{"compound": "I₆InRbSn", "space_group": "Imma", "method": "r2SCAN+rVV10", "formation energy [eV/atom]": -0.69}
{"compound": "Ni₄P₂Zr", "space_group": "P4₂/mnm", "method": "PBE", "mass density [g/cm3]": 7.46, "energy relative to competing phases [meV per atom]": -31, "cohesive energy [eV/atom]": 5.42, "DOS at E_F [per eV per atom]": 0.90}
{"compound": "Cl₄CrRb₂", "space_group": "Cmce", "method": "r2SCAN+U", "formation energy [eV/atom]": -1.90}
{"compound": "CaMoO₃", "space_group": "Pnma", "method": "r2SCAN+U", "maximum atomic magnetic moment μ_max [μB]": 1.05, "E(lowest non-FM order) − E(FM) [meV per magnetic atom]": -39}
{"compound": "CoFe2F6", "space_group": "P42/mnm", "system": "element: Fe", "method": "r2SCAN+U+V", "mean U_LR (r2SCAN) [eV]": 5.73, "average metal–ligand intersite Hubbard V from linear response (r2SCAN) [eV]": 1.06}
{"compound": "CuFeLa₂O₆", "space_group": "R3̄", "method": "HSE06", "HSE06 band gap [eV]": 1.18}
{"compound": "LuRh", "space_group": "Pm3̄m", "method": "r²SCAN", "volume [A^3/atom]": 18.5, "measured": "volume = 18.53 Å³/atom (diffraction)"}
{"compound": "Ni2NbGe", "space_group": "Fm-3m", "method": "r²SCAN", "volume [A^3/atom]": 13.1}
{"compound": "CsCuH₄", "space_group": "P4/mmm", "method": "r²SCAN", "theoretical bandgap [eV]": 3.28}
{"compound": "GeMnNi₂", "space_group": "I4/mmm", "method": "r²SCAN", "mass density [g/cm3]": 8.43, "energy relative to competing phases [meV per atom]": 11, "cohesive energy [eV/atom]": 4.40, "DOS at E_F [per eV per atom]": 0.38}
{"compound": "B₄CrLu", "space_group": "Cmmm", "method": "PBEsol", "remark": "metallic, and in good metals electrons carry most of the heat", "Debye sound velocity [km/s]": 5.68, "maximum sound velocity over all directions [km/s]": 8.35, "slowest speed of sound in any crystal direction [km/s]": 4.85, "longitudinal acoustic impedance of the polycrystalline aggregate [MRayl]": 65.4, "minimum lattice thermal conductivity at 300 K (Cahill model) [W m⁻¹ K⁻¹]": 1.65}
{"compound": "La3Cu3Sb4", "space_group": "I-43d", "method": "r²SCAN", "mass density [g/cm3]": 7.52, "energy relative to competing phases [meV per atom]": -5, "cohesive energy [eV/atom]": 4.32}
{"compound": "B3O4F", "space_group": "Cmc21", "method": "r2SCAN+rVV10", "inter-chain binding energy per unit length [meV/Å]": 123}
{"compound": "V3Co", "space_group": "Pm-3n", "method": "r²SCAN", "rigidity modulus [GPa]": 120, "modulus of elasticity in tension [GPa]": 307}
{"compound": "BaN₄P₂", "space_group": "Ima2", "method": "DD-r2SCANH with spin-orbit coupling", "bandgap difference (lowest direct − fundamental, DD-r2SCANH) [eV]": 0.00}
{"compound": "PdRbTe", "space_group": "P4/nmm", "method": "r2SCAN+rVV10", "formation energy [eV/atom]": -0.62}
{"compound": "As₃MgRbRu₄Si", "space_group": "I4/mmm", "method": "PBEsol, Reuss's bound at 300 K", "PBEsol Reuss bulk modulus K_R at 300 K [GPa]": 54}
{"compound": "PbLuAgF6", "space_group": "P-6", "method": "HSE06 with spin-orbit coupling", "E_g,dir − E_g (HSE06+SOC) [eV]": 0.07, "HSE06 band gap reduction due to spin-orbit coupling [eV]": 0.22}
{"compound": "AgO₈P₂Sr₂", "space_group": "C2/m", "method": "r²SCAN", "mass density [g/cm3]": 4.07, "energy relative to competing phases [meV per atom]": 4, "cohesive energy [eV/atom]": 5.35}
{"compound": "Co₃NNi", "space_group": "Pm3̄m", "method": "PBE", "formation energy [eV/atom]": 0.06}
{"compound": "AsFeMnO₅", "space_group": "C2/c", "method": "r2SCAN+U", "current spin polarization along the optimal direction [%]": 0.0, "max. AM spin splitting [eV]": 0.00, "average altermagnetic (AM) splitting of opposite-spin bands [eV]": 0.000, "energy by which the lowest altermagnetic ordering is favored over its best non-AM competitor [meV per magnetic atom]": 0.0}
{"compound": "F₄MnO₂Sb", "space_group": "P1", "method": "r2SCAN+U", "formation energy [eV/atom]": -2.25}
{"compound": "CaIn₂S₄", "space_group": "R3̄m", "method": "HSE06", "theoretical minimum direct band gap [eV]": 1.53, "measured": "CaIn2S4 (Fd-3m): band gap = 1.98 eV"}
{"compound": "As₂NaSi₂", "space_group": "C2/m", "method": "r²SCAN", "net magnetic moment μ [μB/atom]": 0.00}
{"compound": "Ge2SeS", "space_group": "R3m", "method": "r2SCAN+rVV10", "volume [A^3/atom]": 21.7}
{"compound": "Na₂SSe₂Sn", "space_group": "Cc", "method": "r2SCAN+rVV10", "net magnetic moment μ [μB/atom]": 0.00}
{"compound": "Ac₂CsCuSe₆", "space_group": "C2/m", "method": "r2SCAN+rVV10", "volume [A^3/atom]": 31.2}
{"compound": "AsBa₂La₃Sb₃", "space_group": "P6₃/mcm", "method": "r²SCAN", "remark": "the magnetic order is undecided", "maximum atomic magnetic moment μ_max [μB]": 0.06, "magnetization [T]": 0.03, "magnitude of the spin polarization at the Fermi level [%]": 38, "E(lowest non-FM order) − E(FM) [meV per magnetic atom]": 2}
{"compound": "Cl₆CrCs₂Fe", "space_group": "C2/m", "method": "r2SCAN+U", "maximum atomic magnetic moment μ_max [μB]": 3.58, "magnetization [T]": 0.00, "E(lowest non-FM order) − E(FM) [meV per magnetic atom]": -2}
{"compound": "K₃O₄V", "space_group": "P2₁/m", "method": "r²SCAN", "mass density [g/cm3]": 2.67, "energy relative to competing phases [meV per atom]": 6, "cohesive energy [eV/atom]": 4.69}
{"compound": "AcBi₂NiO₉Tc", "space_group": "P2₁", "method": "r2SCAN+U", "formation energy [eV/atom]": -1.89}
{"compound": "SrRhIrO6", "space_group": "P-31c", "method": "r²SCAN", "maximum atomic magnetic moment μ_max [μB]": 0.85, "magnetization [T]": 0.00, "magnitude of the spin polarization at the Fermi level [%]": 0.0, "E(lowest non-FM order) − E(FM) [meV per magnetic atom]": -12}